[Boltzmann equation in r²SCAN] Sn₂Zn₂CdRb₂Sb₆ (I4̄2m), temperature: 300: average lattice thermal conductivity at 300 K from the Boltzmann transport equation with r2SCAN = 0.96 W/(m·K), lowest directional κ_L at 300 K (r2SCAN, phonon BTE) = 0.96 W/(m·K), max-to-min anisotropy ratio of the phonon thermal conductivity at 300 K from r²SCAN BTE calculations = 1.00, average phonon linewidth-to-frequency ratio at 300 K from the Boltzmann transport equation with r2SCAN = 1.98 %, fractional contribution of intermode tunnelling to κ_ph at T = 300 K from the phonon Boltzmann equation in r2SCAN = 14.80 %
[phonons alone in r²SCAN, at 300 K] Sc₅Co₂ intermetallic (C2/c): electron λ_mfp (300 K, r2SCAN) = 1.0 nm
[HSE06] CaSn4Se5 (I4/m): calculated smallest valence-to-conduction band separation at the same k-point = 0.58 eV
[vdW-DF3-opt2] NbTeS₄ (P2₁/c), spin polarization neglected: density ρ = 3.87 g/cm^3, electronic density of states at the Fermi level N(E_F) = 0.236 per eV per atom
[r²SCAN] ordered BaHf₀.₂₅Ti₀.₇₅O₃ (R3m): density ρ = 6.66 g/cm^3, E_hull (compound itself excluded from the hull) = 8 meV/atom, crystal binding energy relative to isolated atoms = 6.59 eV/atom
[r²SCAN] calcium titanium oxide (CaTi₂O₅) (Pmmn): density ρ = 3.49 g/cm^3, E_hull (compound itself excluded from the hull) = 24 meV/atom, crystal binding energy relative to isolated atoms = 6.59 eV/atom
[DD-r²SCANH with spin-orbit coupling] BiKP₂S₆ (P2₁): E_g^dir − E_g (DD-r2SCANH) = 0.20 eV
[HSE06] hafnium zirconium nitride (HfZr₂N₄) (C2/m): calculated bandgap = 0.74 eV
[r²SCAN] magnesium chromium vanadium fluoride (MgCrVF₆) (Pmn2₁): density ρ = 3.63 g/cm^3, E_hull (compound itself excluded from the hull) = 48 meV/atom, crystal binding energy relative to isolated atoms = 4.85 eV/atom
[optB86b-vdW] Na4AuO (Cmcm): density ρ = 3.72 g/cm^3, E_hull (compound itself excluded from the hull) = 75 meV/atom, electronic density of states at the Fermi level N(E_F) = 0.21 per eV per atom
[r²SCAN] Mn2GeTe4 (Pnma), (100) surface: work function φ = 5.01 eV
[r²SCAN] SrGd2O4 (Pnma): density ρ = 7.31 g/cm^3, E_hull (compound itself excluded from the hull) = -1 meV/atom, crystal binding energy relative to isolated atoms = 6.54 eV/atom
[the bands' velocities (r²SCAN, with PBEsol's spin-orbit correction)] hafnium carbide (Hf₄C₃) (Cmmm), spin-orbit: if heavy: ħω_p (r²SCAN) = 3.29 eV
[r²SCAN, of the electrons alone, at long wavelengths] La2Ag2Ti3O10 (I4/mmm): birefringence = 0.010, refractive index n = 2.362
[r²SCAN+U] Rh₂AlFe₂LiO₈(102) (P4₃2₁2): γ_surf = 1.74 J m⁻²
[Boltzmann equation in PET-MAD, on a structure that the potential relaxed and DFT didn't] Ba₁₁GaBi₉ intermetallic (Iba2), temperature: 300: proportion of lattice thermal conductivity due to interband phonon tunnelling at 300 K (Boltzmann transport, machine-learned interatomic potential) = 39.38 %, MLIP-BTE ratio of four-phonon to total scattering for heat-conducting modes at T = 300 K = 5.8 %, mean free path above which phonons carry half of the heat at 300 K (Boltzmann transport, machine-learned potential) = 19.6 nm, BTE-calculated a-axis lattice thermal conductivity κ_L at T = 300 K using a machine learning potential (MLP) = 0.38 W/(m·K), BTE-calculated LTC along the b axis at 300 K using a machine-learning force field (MLFF) = 0.34 W/(m·K), MLIP-based BTE lattice thermal conductivity along c at 300 K = 0.36 W/(m·K)
[r²SCAN] titanium indium phosphide (Ti₂InP) (P6̄m2): net magnetization = 0.00 μB/atom
[r²SCAN] scandium indium nitride (Sc₂In₂N) (R3̄m): net magnetization = 0.00 μB/atom
[PBEsol] protactinium silicide (PaSi₃) (Pm3̄m): atomic volume = 16.9 Å³ per atom
[HSE06 with spin-orbit coupling where it matters, at 300 K] GaBeNS (P3m1): HSE06 electron DOS mass = 0.42 m_e
[r²SCAN+rVV10] CuBaAsSe₃ (P3̄): density ρ = 5.05 g/cm^3, E_hull (compound itself excluded from the hull) = 113 meV/atom, crystal binding energy relative to isolated atoms = 3.76 eV/atom
[r²SCAN+U, with HSE06's ε∞] V₂TiCrCa₄O₁₂ (P1̄): highest optical phonon frequency for q → 0 including the nonanalytic term = 815 cm⁻¹, largest principal refractive index = 2.40
[r²SCAN] La3CuO (Pnma): density ρ = 6.74 g/cm^3, E_hull (compound itself excluded from the hull) = 12 meV/atom, crystal binding energy relative to isolated atoms = 4.99 eV/atom, electronic density of states at the Fermi level N(E_F) = 0.63 per eV per atom
[HSE06] zinc-blende Ge₀.₅Si₀.₅ (F4̄3m), temperature: 300: highest principal lattice thermal conductivity at 300 K from the Peierls–Boltzmann equation with the HSE06 hybrid functional = 135.99 W/(m·K), isotopically pure mean κ_L at 300 K (HSE06, BTE) = 203.80 W/(m·K), four-phonon scattering fraction for heat-carrying phonons at 300 K (BTE, HSE06) = 11.0 %, phonon mean free path at 50% cumulative lattice thermal conductivity at 300 K (BTE, HSE06) = 895.7 nm, κ_L along a at 300 K (HSE06, BTE) = 135.99 W/(m·K), b-axis lattice thermal conductivity at 300 K (HSE06, phonon BTE) = 135.99 W/(m·K)
[r²SCAN+rVV10] strontium protactinium phosphide (Sr₂PaP₃) (C2/m), spin polarization neglected: density ρ = 5.20 g/cm^3, crystal binding energy relative to isolated atoms = 4.99 eV/atom
[r²SCAN] yttrium arsenide (YAs) (P6₃/mmc): atomic volume = 25.0 Å³ per atom [observed: YAs (Fm-3m): volume = 24.21 Å³/atom (diffraction)]
[r²SCAN] Pt₄InBi₃ intermetallic (P6̄m2): K_0 = 121 GPa
[r²SCAN] barium strontium bismuth fluoride (BaSr₂BiF₄) (P4mm), (201) surface plane: γ_surf = 0.58 J m⁻²
[r²SCAN] magnesium aluminum boride (MgAlB₄) (P6/mmm), spin-orbit: if heavy: ρ(300 K) for 8 nm × 8 nm wire (r2SCAN, SOC-corrected where applicable) = 17.6 μΩ·cm
[r²SCAN+U] nickel palladium oxide (Ni₂PdO₄) (Cmmm): density ρ = 6.40 g/cm^3, E_hull (compound itself excluded from the hull) = 13 meV/atom
[r²SCAN] Au₃Zn₂CuSi₂Te₈ (P4̄): ΔE_f = -0.17 eV/atom
[HSEsol] AlHg₄Tl₂Br₃Cl₆ (P1̄): high-frequency relative permittivity = 3.62, lowest zone-centre optical mode frequency = 9 cm⁻¹, highest optical phonon frequency for q → 0 including the nonanalytic term = 534 cm⁻¹